First-principles data

Crystal, Space group, System, experiment, Method, Remark, Cell volume per atom [A^3/atom]
AgBC4P4, P-43m, -, -, GGA-PBEsol, -, 27
CS₂, Cmce, 4 GPa, -, BEEF-vdW, -, 22
Cs2GeCl5Br, I4mm, -, -, r²SCAN, -, 31
Mg₃Ni₂PdGa₃, P-6, uniaxial [11-20] strain of +1%, -, r²SCAN, -, 15
Li₃Sn, Fm-3m, -, -, DFT-LDA, -, 16
LiMnPO, Pmma, -, -, GGA-PBEsol, -, 13
InGaAs₂, R-3m, +1.5% equibiaxial strain in (11-20), -, GGA-PBEsol, -, 21
antiperovskite Lu₃AlC, -, -, -, DFT-LDA, -, 20
BaRu₂Ge₂, Fddd, -, -, r²SCAN, -, 22
YAgSn, P6₃mc, +3.6% equibiaxial strain in (0001), -, GGA-PBEsol, -, 24
Rb₅CuAs₂, R-3m, -, -, GAM, -, 38
Cd₂WNbN₄, P-6m2, 10 GPa, -, PET-OMat-S (machine-learned potential), -, 11
PbCdTe2, R3m, -, -, r²SCAN, -, 41
ScRhSnAl₄, P4/mmm, -0.5% equibiaxial strain in (100), -, SOGGA, -, 17
Sc₂InS, R-3m, uniaxial [1-100] strain of -1.5%, -, DFT-LDA, -, 19
CdI2-type SnSe₂, -, -, volume 25.64 Å³/atom (diffraction), rVV10, -, 27
CrRh₆Ru, P4/mmm, -, -, MS-PBEl, doubtful, 14
V8N, P42/mnm, -, -, PET-OMat-S (machine-learned potential), -, 13
Cu₂In₂Te₃S, C2, uniaxial [001] strain of +0.8%, -, HSE, -, 28
C₁₆H₁₀ZnN₄S₄, C2, -1% equibiaxial strain in (010), -, r2SCAN+D3(BJ)-ATM, -, 12
TaSeS, R-3m, -, -, rev-vdW-DF2, -, 21
LiTaRuSi, F-43m, -, -, r²SCAN, -, 14
Ta₂GaC MAX phase, P6₃/mmc, -, -, r²SCAN, -, 14
RbNaAuBr₄, Pmmm, -, -, DFT-LDA, -, 29
In₄BAs₃Sb₂, Cm, -1% equibiaxial strain in (001), -, GGA-PBEsol, -, 27
Ba₂IrO₆, Fm-3m, +4.5% equibiaxial strain in (110), -, GGA-PBEsol, -, 15
Ba₂Rh₂Zn, R-3m, -, -, mBEEF, -, 34
Rb₄CsH₅, R-3m, -, -, HSE, -, 28
MgZnS2, Pm, -, -, PET-OMAD-S (machine-learned potential), -, 21
HfRh4In2Si, P4/mmm, +2% biaxial strain in the (001) plane, -, r²SCAN, -, 16
VIrRhCo, Pmmm, 2 GPa, -, DFT-LDA, -, 12
SrCa₃Hf₄Sb₈, R-3m, -, -, GGA-PBEsol, -, 27